Simulation summary

Within r²SCAN, VNi$_2$Al (space group Fm$\bar{3}$m) is found to have an average DOS within approximately ±0.2 eV of the Fermi level of 0.820 states/eV per atom, a Fermi-surface average of v$_F$ of 2.575 10⁵ m/s, a polycrystalline shear modulus in the Voigt-Reuss-Hill approximation of 65.89 GPa, a VRH-averaged elastic modulus E of 178.1 GPa, a C$_{11}$ of 233.9 GPa and a C$_{12}$ of 182.8 GPa.
Within LDA, Zr4MoN4 (space group I4/m) (remark: doubtful: it includes the strain energy of another functional's geometry) is found to have a heat of formation of -1.81 eV atom⁻¹.
Hf$_3$PtSe$_8$ (space group P$\bar{3}$m1) (biaxially strained by -4.5% in the (0001) plane) was studied in r2SCAN+D3(BJ), where its lattice parameter a equals 3.564 angstrom, its cell length c equals 24.76 angstrom, its density ρ equals 8.304 g/cm3, its average distance from each atom to its closest neighbor equals 2.590 angstrom, its shortest Hf–neighbor distance in the first coordination shell equals 2.625 angstrom and its longest Hf bond length in the first coordination shell equals 2.625 angstrom.
C$_{12}$H$_{14}$N$_4$O$_6$Zn (space group P$\bar{1}$) was studied in rev-vdW-DF2 (remark: doubtful: it includes the strain energy of another functional's geometry), where its heat of formation equals -0.43 eV atom⁻¹.
Experimentally, C9H5N (P-1) at ambient pressure has a volume of 11.57 Å³/atom (173 K, diffraction). Within PET-OMAD-S+D3(BJ) (machine-learned potential), C$_9$H$_5$N (space group P$\bar{1}$) (at p = 3 GPa) is found to have a cell volume per atom of 8.7 Å3/atom.
copper metasilicate (CuSiO$_3$) (space group R3c) was studied in GGA-PBEsol, where its total magnetic moment per atom equals 0.20 μB/atom.
Ba$_2$LaNbO$_6$ (space group C2/m) (shear strain of +4.5% between the [010] and [100] directions) was studied in HSE06+BSE (remark: doubtful), where its E$_b$ (lowest direct exciton) equals 0.647 eV, its E$_{opt}$ (first bright exciton) equals 4.289 eV and its refractive index n at 589 nm with electron-hole interaction equals 2.233.
When C14H10 (P21) at ambient pressure is measured, the volume is 10.09 Å³/atom (diffraction). Within optB88-vdW, C$_{14}$H$_{10}$ (space group P2$_1$) (at p = 6 GPa) is found to have a cell volume per atom of 7.5 Å3/atom.
Within HSE, Sn$_3$Si$_5$C$_6$Ge$_2$ (space group P3m1) is found to have a calculated energy gap of 0.00 eV.
Within GGA-PBEsol, InAl$_4$N$_2$As$_3$ (space group I$\bar{4}$m2) is found to have a cell volume per atom of 17.6 Å3/atom.
Zr$_2$Ti$_4$FeAs$_2$ (space group Amm2) (constrained to the Hf$_4$Zr$_2$FeAs$_2$ lattice) was studied in HSE, where its average DOS within approximately ±0.2 eV of the Fermi level equals 0.641 states/eV per atom.
Eu$_2$PBr (space group R$\bar{3}$m) (ε_[11$\bar{2}$0] = +2%, uniaxial) was studied in SevenNet-0 (machine-learned potential), where its strain energy per atom equals 1.691 meV atom⁻¹ and its σ$_{uniaxial}$ (tensile > 0) equals 0.915 GPa.
Within r²SCAN, LaNiRhSn$_2$ (space group P4/nmm) (biaxially strained by -4.5% in the (001) plane) is found to have a strain along the (001) plane normal of 5.508 %.
NiPt (space group Amm2) (ε_[001] = +1%, uniaxial) was studied in r²SCAN, where its cell volume per atom equals 13.3 Å3/atom.
Within HSE06+D3, Ga$_6$Al$_2$Se$_5$S$_3$ (space group P3m1) (biaxially strained by -1.5% in the (0001) plane) is found to have a calculated energy gap of 2.01 eV.
Mg$_2$Co$_2$Si (space group P4/mbm) (constrained to the Mg$_2$Co$_2$Ge lattice) was studied in r²SCAN, where its calculated energy gap equals 0.00 eV.
Within GGA-PBEsol, Fe$_{10}$Ga$_5$Sn (space group Immm) is found to have an average DOS within approximately ±0.4 eV of the Fermi level of 0.906 states/eV per atom, a spin polarization near the Fermi level of -52.26 % and a highest spin moment of any atom of 2.140 Bohr magnetons.
HfWCSi (space group R3m) (at p = 5 GPa) was studied in r²SCAN, where its lattice parameter a equals 3.217 angstrom, its cell length c equals 18.61 angstrom, its density ρ equals 12.02 g/cm3, its average distance from each atom to its closest neighbor equals 2.276 angstrom, its shortest Hf–neighbor distance in the first coordination shell equals 2.233 angstrom and its longest Hf bond length in the first coordination shell equals 2.233 angstrom.
Al$_7$As$_3$Bi$_4$ (space group R3m) was studied in SevenNet-l3i5 (machine-learned potential), where its polycrystalline shear modulus in the Voigt-Reuss-Hill approximation equals 15.84 GPa, its VRH-averaged elastic modulus E equals 42.58 GPa, its C$_{11}$ equals 62.39 GPa, its C$_{12}$ equals 31.82 GPa, its C$_{13}$ equals 35.12 GPa and its C$_{33}$ equals 87.04 GPa.
Within r²SCAN, Zr6GaN (space group R-3) (on the lattice of Ti6GaN) is found to have an average DOS within approximately ±0.2 eV of the Fermi level of 0.733 states/eV per atom.
Within GGA-PBEsol, Nb$_3$MoCo$_2$Cu$_2$ (space group P4mm) is found to have a calculated energy gap of 0.00 eV.
NiPd5Si3 (space group I-4m2) (-1% uniaxial strain along [100]) was studied in r²SCAN, where its calculated energy gap equals 0.00 eV.
Within r²SCAN, AgS (space group C2/c) is found to have a K$_0$ of 49 GPa.
Within r2SCAN+rVV10, ScO2 (space group Fm-3m) is found to have an average DOS within approximately ±0.2 eV of the Fermi level of 1.053 states/eV per atom, a Fermi-surface average of v$_F$ of 2.730 10⁵ m/s and a total energy with respect to the C2/m structure of 398.4 meV atom⁻¹.
Ni3Fe3Cu2 (space group Cmmm) was studied in HSE, where its cell volume per atom equals 11.9 Å3/atom.
Within AM05, HgZn$_3$S$_4$ (space group R3m) is found to have a directionally averaged hole effective mass (harmonic mean) of 0.424 m_e.
Within GGA-PBEsol, Ag$_3$Sn (space group P6$_3$/mmc) (remark: doubtful: two programs disagree under PBEsol) is found to have a 193 nm refractive index of 0.952.
In3Al3As4Sb2 (space group Cm) was studied in r2SCAN-L (remark: doubtful: the gap is so narrow that the bands may be inverted), where its directionally averaged hole effective mass (harmonic mean) equals 0.160 m_e.
Ca$_2$SO (space group Pmma) was studied in HSE, where its calculated energy gap equals 2.05 eV.
When unstrained MnAlGe (Cu2Sb type, P4/nmm) is measured, the saturation moment per atom is 0.567 μB (spontaneous moment). Cu2Sb-type MnAlGe (space group P4/nmm) (-1.5% biaxial strain in the (001) plane) was studied in HISS, where its total magnetic moment per atom equals 1.07 μB/atom.
Ba2Zr2N5 (space group P4/mmm) (on the lattice of Ba2Zr2O5) was studied in SevenNet-0 (machine-learned potential), where its K$_0$ equals 115 GPa.
Within r2SCAN0, C$_2$I$_4$O$_2$Pt$_2$ (space group C2/c) (at p = 4 GPa) is found to have a calculated energy gap of 3.13 eV.